Simulation summary

Calculations on AlB2-type VB2 (under uniaxial strain of +1.5% in the [0001] direction) with DFT (LDA) yield an atomic volume of 7.6 Å³/atom. In the lab, unstrained VB2 (P6/mmm) shows a volume of 7.93 Å³/atom (295 K, diffraction). With r²SCAN+SOC, we obtain for Ba2SrLa3Ca6 [I4mm] an atomic volume of 46.0 Å³/atom. Calculations on PtPdAl2 [Fm-3m] with TM yield an atomic volume of 14.2 Å³/atom. With DFT-PBEsol, we obtain for Cs2Na2OIBr [I4mm] an atomic volume of 31.9 Å³/atom. Calculations on WRuAl2 [P4/mmm] with MS-B86bl yield an atomic volume of 14.5 Å³/atom. With r²SCAN+D3(BJ), we obtain for SnHf2S2Se4 [C2] an atomic volume of 25.0 Å³/atom. With HSE12s, we obtain for CaIr2B2 [Fddd] an atomic volume of 14.5 Å³/atom. Experiment gives CaIr2B2 (Fddd) a volume of 14.59 Å³/atom (diffraction). Calculations on PdIn [Pm-3m] (+1.6% uniaxial strain along [110]) with DFT-r2SCAN yield an atomic volume of 17.5 Å³/atom. Calculations on V4SiS8 [F-43m] with PET-OMat-S (machine-learned potential) yield an atomic volume of 17.1 Å³/atom. Calculations on Sn5GeS2Se2Te2 [Cm] with MACE-MPA-0 (machine-learned potential) yield an atomic volume of 28.2 Å³/atom. Calculations on GaAl4Sb5 [R3m] with GAM yield an atomic volume of 31.0 Å³/atom. Calculations on LaGaOS2 [Pbcm] with HSE12s+SOC yield an atomic volume of 18.4 Å³/atom. With DFT-r2SCAN, we obtain for ordered Ba0.5Sr0.5HfO3 [R3] (at 10 gigapascals) an atomic volume of 14.3 Å³/atom. With SevenNet-0 (machine-learned potential), we obtain for RbAgC2 [P4/mmm] an atomic volume of 28.1 Å³/atom. Calculations on ordered Na0.5Li0.5O [P6_3/mmc] with SevenNet-0 (machine-learned potential) yield an atomic volume of 10.7 Å³/atom. Calculations on AgCuAl2Se4 [I-42m] with DFT-PBEsol yield an atomic volume of 22.6 Å³/atom.